Ga2In3N4As (R3m) by MACE-MPA-0 (machine-learned potential) -> shear modulus (Hill average) 41.24 GPa, Young's modulus (Hill average) 108.3 GPa, elastic constant C11 158.1 GPa, elastic constant C12 67.15 GPa, elastic constant C13 61.46 GPa, elastic constant C33 173.6 GPa
wurtzite InAs (P63mc) by PET-OMat-S (machine-learned potential) -> shear modulus (Hill average) 24.87 GPa, Young's modulus (Hill average) 63.52 GPa, elastic constant C11 82.45 GPa, elastic constant C12 35.11 GPa, elastic constant C13 23.40 GPa, elastic constant C33 98.26 GPa [experiment: InAs (F-43m): shear modulus 29.5 GPa (isotropic average of measured elastic constants), Young's modulus 74 GPa]
ReWV2 (Fm-3m) by PET-OMat-S (machine-learned potential) -> shear modulus (Hill average) 99.50 GPa, Young's modulus (Hill average) 264.7 GPa, elastic constant C11 429.2 GPa, elastic constant C12 175.5 GPa, elastic constant C44 84.52 GPa, Poisson's ratio (Hill average) 0.330
ZrS3 (P21/m) by GFN1-xTB (tight binding) (remark: doubtful: it relaxed to a cell whose proportions differ from the given one's by over 8%) -> shear modulus (Hill average) 23.21 GPa, Young's modulus (Hill average) 60.86 GPa, Poisson's ratio (Hill average) 0.311